DFT results

| formula | space group | system | measured | functional | average volume per atom [Å³/atom] |
|---|---|---|---|---|---|
| Tl<sub>2</sub>GeI<sub>4</sub> | I4/mmm, tetragonal | - | - | PET-OMAD-S (machine-learned potential) | 39.4 |
| BaRu<sub>2</sub>AsP | I4mm, tetragonal | - | - | HSE12s | 20.3 |
| ScPtCo2 | P4/mmm | spins parallel | - | PBEsol | 13.5 |
| Pt<sub>16</sub>ZrBi | C2/m, monoclinic | - | - | GFN1-xTB (tight binding) | 18.0 |
| PtNi2Ge4 | R-3m | -2.4% biaxial strain in the (0001) plane | - | PBEsol | 14.7 |
| Sc<sub>2</sub>CrAuC | Cmmm, orthorhombic | FM configuration | - | WC | 15.5 |
| Fe<sub>4</sub>Pd<sub>4</sub>Pt<sub>5</sub> | I4/m, tetragonal | - | - | EAM (force field) | 13.6 |
| In<sub>6</sub>AlGaP<sub>8</sub> | Amm2, orthorhombic | - | - | MACE-MPA-0 (machine-learned potential) | 25.1 |
| Cr<sub>3</sub>B<sub>4</sub> | Immm, orthorhombic | at 8 GPa | Cr3B4 (Immm) at ambient pressure: volume = 8.20 Å³/atom (diffraction) | PET-OMat-S (machine-learned potential) | 7.8 |
| Pb<sub>2</sub>Cd<sub>3</sub>SnTe<sub>6</sub> | P3m1, trigonal | - | - | MS-PBEl | 30.6 |
| zinc carbodiimide | R-3m, rhombohedral | +1% uniaxial deformation along [1-100] | unstrained ZnCN2 (I-42d): volume = 13.16 Å³/atom (293 K, diffraction) | rev-vdW-DF2 | 10.8 |
| Zr<sub>6</sub>N | P-31m, trigonal | - | - | SevenNet-0 (machine-learned potential) | 21.3 |
| Ag<sub>5</sub>Al<sub>2</sub> | I4/mmm, tetragonal | at 5 GPa | - | r2SCAN | 15.8 |
| FeAl<sub>5</sub> | P-62m, hexagonal | magnetic moments reversed on every other (10-11) plane | - | PBEsol | 14.2 |
| GaBr2 | P-3m1 | - | - | vdW-DF-cx | 26.7 |
| RbBiSTe | R3m | - | - | SevenNet-0 (machine-learned potential) | 34.7 |
| A15 V<sub>3</sub>Co | - | +1% uniaxial deformation along [110] | - | MEAM (force field) | 13.0 |
| Nb2SB | P63/mmc | - | - | PET-OMat-S (machine-learned potential) | 14.4 |
| HfFeAl<sub>5</sub> | P4/mmm, tetragonal | at 2.5 GPa | - | PBEsol | 15.5 |
| In2O3 | C2/m | at 10 GPa | In2O3 (R-3c) at ambient pressure: volume = 12.61 Å³/atom (diffraction) | PET-OMat-S+D3(BJ) (machine-learned potential) | 11.8 |
| Ti6Fe5Al | Immm | - | - | EAM (force field) | 14.5 |
| CrZn | P4/nmm, tetragonal | uudd state | - | PBEsol | 12.5 |
| ordered W<sub>0.75</sub>Mo<sub>0.25</sub>O<sub>3</sub> | Pmm2, orthorhombic | at 4 GPa | - | r2SCAN | 13.7 |
| Ca<sub>5</sub>CrNi<sub>2</sub>O<sub>8</sub> | P4/mmm, tetragonal | - | - | SevenNet-0 (machine-learned potential) | 12.5 |